r2SCAN meta-GGA predicts that wurtzite-stannite Cu$_{2}$CdGeS$_{4}$ (#31) has a static permittivity of 10.3.

r2SCAN meta-GGA predicts that La$_{2}$Pt (#166) has an energy of formation of -0.85 eV/atom.

r2SCAN meta-GGA predicts that HfPtAu (#129) has an energy of formation of -0.98 eV/atom.

r2SCAN+rVV10 predicts that Sc$_{3}$Ag$_{4}$Zn$_{2}$ (#66) has a shear modulus of 30 GPa and a Young's modulus of 81 GPa.

vdW-DF3-opt2 gives HfSe$_{5}$ (#63) an energy of formation of -0.67 eV/atom.

Experimentally, Sr5Sn3 (I4/mcm) has a volume of 36.60 Å³/atom (diffraction). r2SCAN meta-GGA gives Sr$_{5}$Sn$_{3}$ (#193) a volume of 38.8 Å³/atom.

r2SCAN meta-GGA predicts that ordered Sc$_{1.5}$Ga$_{0.5}$N (#194) has a mean ε2 of the transitions between bands from 800 to 2500 nm of 13.4, a mean absorption of a small sphere in water from 700 to 1350 nm of 7.4 μm² per μm³ and a mean absorption of a small sphere in water from 400 to 700 nm of 24.5 μm² per μm³.

r2SCAN meta-GGA gives Sc7Ni2Te2 (Imm2) a mean ε2 of the transitions between bands from 800 to 2500 nm of 26.7, a mean absorption of a small sphere in water from 700 to 1350 nm of 7.0 μm² per μm³ and a mean absorption of a small sphere in water from 400 to 700 nm of 16.7 μm² per μm³.